Q: What does DFT (r2SCAN) give for WHgS2 in P-6m2, hexagonal?
A: The incompressibility is 40 GPa.

Task: estimate the DFT (r2SCAN) result for LaBe3N3 in Pm-3n.
Answer: incompressibility 193 GPa

Q: What does DFT-PBEsol give for beta-HfB2O5?
A: The incompressibility is 232 GPa.
In experiments on HfB2O5 (P21/c), the bulk modulus is 223 GPa (single crystal, synchrotron single-crystal X-ray diffraction in a diamond anvil cell).

Q: What does DFT (r2SCAN) give for PdNi2Ta in P4mm, tetragonal?
A: The incompressibility is 238 GPa.

Q: What does r2SCAN+U+rVV10 give for NaCa6MnW8O32 in P1?
A: The incompressibility is 82 GPa.

Task: estimate the r2SCAN+rVV10 result for Be5Cd2Hg3Te10 in C2, monoclinic.
Answer: incompressibility 51 GPa

Q: What does DFT (r2SCAN) give for Rh3Co in P63/mmc, hexagonal?
A: The incompressibility is 256 GPa.

Q: What does DFT (r2SCAN) give for Ta3Hf3C5 in Cm, monoclinic?
A: The incompressibility is 240 GPa.